[r²SCAN+D4] MgIn2Se4 (R-3m), sheet, 2 layers: E_vac − E_VBM = 5.6 eV
[SevenNet-0 (machine-learned potential)] GaLu3O6 (No. 148), neutral V_O center (site 1 of 2), 40-atom cell, from the pure elements: formation energy E_f = 6.3 eV
[DFT-PBE] niobium phosphide (NbP) (No. 187), (11-20) facet, 10.0 Å film: average nearest-neighbour interatomic distance = 2.503 Å, separation of the film's two opposite outermost atomic planes = 8.313 Å, separation of the closest pair of atoms = 2.452 Å
[rVV10] MoWS4 (No. 187): ρ = 6.081 g/cm3, average nearest-neighbour interatomic distance = 2.438 Å, unit cell dimension a = 3.214 Å, lattice parameter c = 12.45 Å, average distance from S to its 3 nearest neighbors = 2.438 Å
[DFT-PBEsol] TiSi5C6 (No. 156), neutral V_C center (site 1 of 6), 48-atom cell, from the pure elements: formation energy E_f = 2.1 eV
[DFT-PBEsol] Ge2SeS3 (No. 5): ΔH_mix relative to GeSe2 (I-42d) and GeS2 (I-42d) = 2.974 meV/atom
[HSE06@PBE] Hf2SSe3 (No. 6), freestanding sheet, 3 layers: E_vac − E_VBM = 6.1 eV
[DFT-PBE] wurtzite zinc sulphide, (10-10) facet, 16.4 Å film (remark: doubtful: it includes the strain energy of another functional's geometry): surface formation energy = 0.4 J m-2
[MACE-MPA-0 (machine-learned potential)] K4ZnPAs (R3m) (remark: without LO-TO splitting): highest phonon wavenumber at q = 0 (without LO–TO splitting) = 381 cm⁻¹
[HSE06@PBE] B1 rubidium fluoride, (001) facet, 11.2 Å film: calculated E_g = 6.8 eV; vs measured: bulk RbF (Fm-3m): optical gap = 9.5 eV (lowest absorption peak)
[DFT-PBEsol] Mo2TaNb (No. 225), (110) facet, 4.5 Å film: WF = 4.5 eV
[revTPSS] AlGa2ScN4 (No. 111), neutral Al_Sc center, 32-atom cell, from the pure elements (remark: doubtful: it includes the strain energy of another functional's geometry): formation energy E_f = -0.3 eV
[HSE06+D3(BJ)] InScSi2O7 (No. 5), neutral Si_i center, 33-atom cell: calculated largest energy gap near the Fermi level = 3.088 eV, calculated occupied-unoccupied gap = 3.088 eV
[PBE+D3(BJ)] In6TeSSe4 (No. 8), freestanding sheet, 2 layers: average nearest-neighbour interatomic distance = 2.642 Å, vertical distance between the top and bottom atoms = 14.04 Å, average interlayer distance d = 8.411 Å
[revPBE] Pt2PdAu (Pmm2) (remark: doubtful: the average over energy may be far from the value at the Fermi level itself, and can even change the other way): DOS near E_F (about ±0.4 eV) = 1.193 states/eV per atom
[PET-OMAD-S (machine-learned potential)] BiPb4Hf4Sr4As (No. 1): shear sound speed (polycrystalline) = 1.542 km s⁻¹, Debye temperature from elastic constants = 168.6 K
[LAK] B1 calcium telluride, (110) facet, 8.9 Å film: calculated minimum direct band gap = 2.172 eV
[DFT-PBEsol] MnFe2Ni3 (Pmmm), (110) surface, 8.1 Å film: calculated E_g = 0.0 eV
[DFT-PBEsol] Al3Ga2P3As2 (Cm), neutral Al vacancy (next to 4 As), 30-atom cell (remark: doubtful): calculated largest energy gap near the Fermi level = 0.651 eV
[DFT-PBEsol] TaNbCN (P3m1), O substituting for N, 11.1% O: DOS near E_F (about ±0.4 eV) = 0.469 states/eV per atom
[DFT-PBE] δ-Al3Ni2 (No. 164), (0001) facet, 14.8 Å film (remark: doubtful: the k-mesh, or the interpolation on it, may be too coarse): DOS near E_F (about ±0.2 eV) = 0.261 states/eV per atom
[PBE+D3(BJ)] AuSbS2 (No. 99), freestanding sheet, 2 layers (remark: doubtful): WF = 5.0 eV
[DFT-PBEsol] GeSi5 (No. 119), (100) facet, 3.9 Å film, hydrogen-capped: E_vac − E_CBM = 3.0 eV
[MS2] palladium (Pd), (111) facet, 13.7 Å film: calculated E_g = 0.0 eV; vs measured: bulk Pd (Fm-3m): band gap = 0 eV (a metal, no gap)